LDA gives A15 Nb3Au ((111)-plane biaxial strain: +3%) a volume of 17.6 Å³ per atom. In the lab, unstrained Nb3Au (Pm-3n) shows a volume of 17.56 Å³/atom (diffraction). HSE06 gives orthorhombic Sc4AsSe3 in Cmmm ((001) biaxial strain, ε∥ = +3%, ε⊥ = 0) (remark: without LO-TO splitting) a top zone-centre optical mode of 255 1/cm. PBEsol+DMFT predicts that FeIr3 in P4/mmm (+3.6% biaxial strain in the (110) plane, other dimensions held) has a largest long-lived d-shell local moment in the paramagnetic state of 1.435 μB, a maximum short-time (τ = 0) d-shell moment of 2.290 μB and a ratio of the quasiparticle effective mass to the band mass of 1.806. PBEsol predicts that orthorhombic Al2PSb in Pmc2_1 (+1.2% strain applied along the [001] axis) has a lowest zone-centre optic mode frequency (negative when imaginary) of 51.30 1/cm. r2SCAN predicts that LaLuY2O6 in Pm (-0.5% uniaxial strain along [100]) (remark: without LO-TO splitting) has a top zone-centre optical mode of 585 1/cm. PET-OMat-S (machine-learned potential) predicts that trigonal SrLaPd2As2 in P-3m1 has a lowest zone-centre optic mode frequency (negative when imaginary) of 64.75 1/cm. PBEsol gives orthorhombic In2SSe2 in Imm2 (remark: without LO-TO splitting) a top zone-centre optical mode of 332 1/cm. LDA gives tetragonal In2GaP3 in I-4m2 a volume of 23.0 Å³ per atom.